{"compound": "CoFe", "space_group": "Cmme", "system": "(010) surface, 7.9 Å film", "method": "DFT-PBE", "calculated VBM–CBM gap [eV]": 0.00, "expt.": "bulk CoFe (phase not stated): band gap = 0 eV (metallic, no gap)"}
{"compound": "In3PAsSb", "space_group": "Imm2", "system": "(100) surface, 4.4 Å film", "method": "hybrid DFT (HSE06)", "CBM depth below vacuum [eV]": 3.45}
{"compound": "Fe4CoPt5", "space_group": "P4/mmm", "method": "DFT-PBEsol", "cell parameter a [Å]": 2.676, "unit-cell parameter c [Å]": 18.62, "mass density [g/cm^3]": 15.66, "mean nearest-neighbor separation [Å]": 2.650, "shortest interatomic contact [Å]": 2.631}
{"compound": "PbGe2SiO8", "space_group": "C2", "system": "N substituting for O (site 4 of 4), 6.25% N", "method": "HSE06@PBE", "calculated ε(lowest unoccupied) − ε(highest occupied) [eV]": 2.852, "net spin magnetization integrated over the cell [μ_B]": 1, "maximum local spin moment [μ_B]": 0.339}
{"compound": "PtPdSi2", "space_group": "Pmn21", "method": "DFT-PBEsol", "atomic volume [Å³ per atom]": 14.8}
{"compound": "In3P2As", "space_group": "I-4m2", "method": "DFT-PBE", "enthalpy of formation [eV atom⁻¹]": -0.25}
{"compound": "TaVWN3", "space_group": "P-6", "method": "LDA+SOC", "density of states N(E) averaged over approximately EF ± 0.4 eV [states/eV per atom]": 0.571}
{"compound": "tungstenite (tungsten disulphide)", "space_group": "P6_3/mmc", "system": "Cl_S, under +2% of biaxial strain in the (0001) plane, 1 in 16", "method": "DFT (r2SCAN)", "calculated largest gap near EF [eV]": 0.620, "calculated ε(lowest unoccupied) − ε(highest occupied) [eV]": 0.000, "expt.": "undoped WS2 (P63/mmc): band gap = 1.38 eV"}
{"compound": "SiGe3(11-20) surface", "space_group": "R3m", "system": "8.0 Å film, hydrogen-capped", "method": "HSE06@PBE", "IP [eV]": 4.88}
{"compound": "TaNb5N6", "space_group": "Cm", "system": "Sn_Nb (site 1 of 5), 1 in 15", "method": "DFT (r2SCAN)", "cell parameter a [Å]": 12.39, "b-axis length [Å]": 2.976, "unit-cell parameter c [Å]": 7.640, "mean distance between the dopant and its 6 nearest neighbours [Å]": 2.370, "change in cell volume per atom [%]": 1.538}
{"compound": "Mg3ZnO4", "space_group": "Pmmm", "system": "In_Mg (site 1 of 2), 16.7% In", "method": "DFT-PBEsol", "cell parameter a [Å]": 3.076, "b-axis length [Å]": 4.348, "unit-cell parameter c [Å]": 6.131, "mean distance between the dopant and its 6 nearest neighbours [Å]": 2.252, "change in cell volume per atom [%]": 8.523}
{"compound": "Mo2S2SeTe", "space_group": "P3m1", "system": "neutral Te_i, 24-atom cell", "method": "rev-vdW-DF2", "remark": "doubtful: the cells may differ in a second way, such as a distortion that only some of them made, so their differences needn't come from the stated change", "largest atomic shift in the host crystal [Å]": 2.845}
{"compound": "TiWO5(100) surface", "space_group": "Pmn2_1", "system": "5.7 Å film", "method": "HSE03", "IP [eV]": 8.00}
{"compound": "LiMg4B3N6", "space_group": "Im-3m", "method": "DFT-PBEsol", "reciprocal of the direction-averaged inverse hole effective mass [m_0]": 1.158, "G_VRH [GPa]": 53.64, "Young's modulus E in the Hill approximation [GPa]": 138.0, "stiffness matrix element C11 [GPa]": 235.4, "stiffness matrix element C12 [GPa]": 43.70, "stiffness matrix element C44 [GPa]": 35.61}
{"compound": "Sc2GaN3", "space_group": "P-3m1", "system": "Al_Ga, 1 in 4", "method": "PBE+D2", "remark": "doubtful: it includes the strain energy of another functional's geometry", "energy of substitution [eV]": -2.15}
{"compound": "CoSe (cobalt monoselenide)", "space_group": "P6_3/mmc", "system": "(10-10) surface, 12.3 Å film", "method": "DFT-PBEsol", "surface energy σ [J m⁻²]": 0.65}
{"compound": "SrZn2Sb2(11-20) surface", "space_group": "P-3m1", "system": "9.0 Å film", "method": "DFT-PBEsol", "mean nearest-neighbor separation [Å]": 2.765, "geometric slab thickness excluding atomic radii [Å]": 7.143, "shortest interatomic contact [Å]": 2.617}
{"compound": "Hf2TiN3", "space_group": "I4/mmm", "method": "PET-MAD-S 1.6 (machine-learned potential)", "enthalpy of formation [eV atom⁻¹]": -1.94}
{"compound": "CrMnTe2(110) surface", "space_group": "P4/mmm", "system": "8.6 Å film", "method": "DFT-PBE", "surface energy σ [J m⁻²]": 0.31}
{"compound": "SnBiSbTe4", "space_group": "R3m", "system": "two-dimensional structure, 1 layer", "method": "HSEsol", "remark": "doubtful", "IP [eV]": 5.32}
{"compound": "SrCdSnH2(11-20) surface", "space_group": "P3m1", "system": "14.2 Å film", "method": "DFT (r2SCAN)", "IP [eV]": 4.15}
{"compound": "AlSb (aluminium antimonide)", "space_group": "F-43m", "system": "(110) surface, 11.0 Å film", "method": "DFT-PBE", "CBM depth below vacuum [eV]": 4.26, "expt.": "electron affinity = 3.65 eV (single crystal, (110) face, photoelectric threshold minus gap)"}
{"compound": "KScO2", "space_group": "R-3m", "method": "DFT (r2SCAN)", "remark": "doubtful: it includes the strain energy of another functional's geometry", "enthalpy of formation [eV atom⁻¹]": -3.06}
{"compound": "Ir3Co7", "space_group": "P3m1", "method": "SevenNet-l3i5 (machine-learned potential)", "bulk modulus K [GPa]": 230}
{"compound": "SnSi4C5", "space_group": "R3m", "system": "neutral Sn_Si (site 3 of 4), 30-atom cell, from the pure elements", "method": "PBE+D3(BJ)", "remark": "doubtful: it includes the strain energy of another functional's geometry", "formation enthalpy [eV]": 2.07}
{"compound": "BiSbSeTe2", "space_group": "R3m", "method": "HSE06@PBE", "remark": "doubtful: the gap is so narrow that the bands may be crossed or inverted", "calculated direct gap Eg,dir [eV]": 0.042}
{"compound": "GeSi2O6", "space_group": "C2", "system": "neutral O vacancy (site 2 of 3), 36-atom cell, from the pure elements", "method": "PBEsol+D3(BJ)", "remark": "doubtful: it includes the strain energy of another functional's geometry", "formation enthalpy [eV]": 4.21}
{"compound": "molybdic oxide-II", "system": "two-dimensional structure, 1 layer", "method": "DFT (LDA)", "calculated VBM–CBM gap [eV]": 1.18, "expt.": "bulk MoO3 (orthorhombic layer structure, Pbnm, Pnma): band gap = 3.05 eV (298 K)"}
{"compound": "scheelite-type silver(I) perrhenate(001) surface", "system": "5.7 Å film", "method": "HSE06@PBE", "calculated direct gap Eg,dir [eV]": 3.886}
{"compound": "ZrTiO4", "space_group": "C2/m", "system": "(100) surface, 12.1 Å film", "method": "DFT-PBEsol", "CBM depth below vacuum [eV]": 4.33}
{"compound": "CoRu3Si8", "space_group": "Pm-3m", "method": "DFT (LDA)", "density of states N(E) averaged over approximately EF ± 0.4 eV [states/eV per atom]": 0.490, "G_VRH [GPa]": 35.88, "Young's modulus E in the Hill approximation [GPa]": 101.3, "highest phonon frequency at q = 0 for the cell used in the calculation [1/cm]": 367.3}
{"compound": "1T-titanium(IV) selenide", "system": "two-dimensional structure, 5 layers", "method": "PBE+D3(BJ)", "mean nearest-neighbor separation [Å]": 2.542, "thickness between the outermost atoms [Å]": 26.74, "mean interlayer distance [Å]": 5.901}